Sn₃Ge₃Se₂STe₃ (space group Cm) | GGA-PBEsol | calculated bandgap energy 0.20 eV
Si3C2 (space group Cm) | GGA-PBEsol | calculated bandgap energy 0.00 eV
boron nitride (space group P6̄m2), 2D slab, 5L | GGA-PBE | calculated bandgap energy 4.34 eV [experimental value: BN (P-6m2): optical gap = 6.1 eV (film, 1 layer, 10 K, deep-UV reflectance and photoluminescence)]
Ta2NbSi9C12 (space group P31m) | revPBE | calculated bandgap energy 0.00 eV
strontium calcium titanium oxide SrCaTi₂O₆ (space group I4̄2m) | HSE | calculated bandgap energy 3.61 eV
silicon(IV) oxide, film with its surfaces parallel to the (001) planes, ~9 Å thick, outermost O replaced by Se | HSEsol | calculated bandgap energy 3.49 eV
rock-salt zirconium(III) nitride (space group Fm3̄m) | rVV10 | calculated bandgap energy 0.00 eV [experimental value: band gap = 0 eV (a metal, no gap)]
B1 caesium chloride, (110) slab, 12.2 Å thick film | HSE | calculated bandgap energy 5.37 eV [experimental value: bulk CsCl (Pm-3m): band gap = 8.2 eV]
GeSb₂STe₃ (space group R3m), 2D slab, layer number N = 1 | r2SCAN+rVV10 | calculated bandgap energy 0.46 eV
3C-SiC (space group F-43m), (110) surface, 20.0 Å film, hydrogen-capped | HSE06@PBE | calculated bandgap energy 2.46 eV [experimental value: bulk SiC (3C, F-43m): band gap = 2.2 eV (bulk)]
ScInGa2O6 (space group R3) | GGA-PBE | calculated bandgap energy 3.09 eV
Al₃P₂As (space group Imm2), (010) slab, 5.9 Å thick film | HSE06@PBE | calculated bandgap energy 0.82 eV